DFT results

- GeTiCSn (#25), fixed GeSiCSn cell: DFT (PBEsol) calculated band gap Eg 0.00 eV
- ordered Hf0.5Zr0.5O2 (#59), +2.4% biaxial strain parallel to (001), zero out-of-plane strain: DFT (PBE) E_strain 21.42 meV/atom, average in-plane stress (tensile positive) 12.37 GPa
- KScZr2O6 (Amm2): MACE-MPA-0 (machine-learned potential) frequency of the lowest Γ-point optical mode (negative values denote imaginary frequencies) 59.55 1/cm
- L10 CuAu, -1% isotropic strain within the (001) plane: DFT (r2SCAN) N(E) within ~0.2 eV of EF 0.253 states/eV per atom, average in-plane stress (tensile positive) -1.566 GPa
- fluorite-type CoSi2 (Fm-3m), +1.6% biaxial strain in the (001) plane: GFN1-xTB (tight binding) volume per atom 13.8 Å3/atom [measured: unstrained CoSi2 (Fm-3m): volume = 12.87 Å³/atom (diffraction)]
- Ge2SeCTe5 (#156): DFT (PBE) (remark: doubtful: the average over energy may be far from the value at the Fermi level itself, and can even change the other way) N(E) within ~0.2 eV of EF 0.189 states/eV per atom
- AuTlH4 (Cmmm): rev-vdW-DF2 ΔHf 0.35 eV per atom
- delta-tungsten mononitride, [1-100] axis strained uniaxially by -0.8%: DFT (PBEsol) N(E) within ~0.2 eV of EF 0.518 states/eV per atom, average band velocity magnitude at EF 7.022 10⁵ m/s
- CsCl-type RuHf, -2% isotropic strain within the (110) plane: DFT (PBEsol) ρ 14.37 g/cm^3, average nearest-neighbor distance 2.724 angstrom, minimum first-shell distance around Ru 2.724 angstrom, largest Ru–ligand distance in the first coordination shell 2.793 angstrom, relative change in the (110) interplanar spacing 1.710 %
- ordered In0.5Al0.5As0.5Sb0.5 (#25): DFT (PBE) volume per atom 29.9 Å3/atom
- GaCr4S8 (#216): DFT (PBE) net magnetization 0.84 μ_B/atom
- SnSi3 (P3m1): WC volume per atom 23.3 Å3/atom